DFT-PBEsol run on cubic RhPt₃ (Pm3̄m), external pressure of 2 GPa finished: volume = 14.5 Å³ per atom
DFT (LDA) run on trigonal silver indium disulfide (AgInS₂) (P3m1) finished: volume = 20.3 Å³ per atom [expt.: AgInS2 (R-3m): volume = 19.76 Å³/atom (diffraction)]
PET-OMAD-S (machine-learned potential) run on monoclinic Cd₂MgSTe₂ (C2) finished: volume = 27.0 Å³ per atom
MACE-MPA-0 (machine-learned potential) run on tetragonal GaRh₄Mg₂Si (P4/mmm) finished: volume = 14.0 Å³ per atom
DFT (r2SCAN) run on Hf2ZrNbN4 (Pmmm) finished: volume = 11.4 Å³ per atom
SOGGA run on ceria (CeO2) (Fm-3m), -1.5% uniaxial strain along [001] finished: volume = 12.9 Å³ per atom [expt.: unstrained CeO2 (Fm-3m): volume = 13.18 Å³/atom (298 K, diffraction)]
hybrid DFT (HSE06) run on monoclinic AlLaSeS (Pm), (001) biaxial strain, ε = +1.6% finished: volume = 24.1 Å³ per atom
HISS run on monoclinic Ag₂B₂SeTe₃ (C2) finished: volume = 22.6 Å³ per atom